Simulation summary

At the r2SCAN meta-GGA level, Sr3Ge2As4 (P2/m) shows a volume of 27 Å³ per atom. Experiment gives Sr3Ge2As4 (P21/c) a volume of 27.21 Å³/atom (diffraction).
At the DFT (PBEsol) level, the tantalum aluminum silicide Ta3AlSi5 (C2, No. 5) shows a volume of 15 Å³ per atom.
According to r2SCAN meta-GGA, Zn2Ir4CoSiB2 (P4/mbm, No. 127) has a volume of 12 Å³ per atom.
At the r2SCAN+rVV10 level, the niobium lead carbide Nb4Pb2C3 (P-3m1, No. 164) shows a volume of 16 Å³ per atom.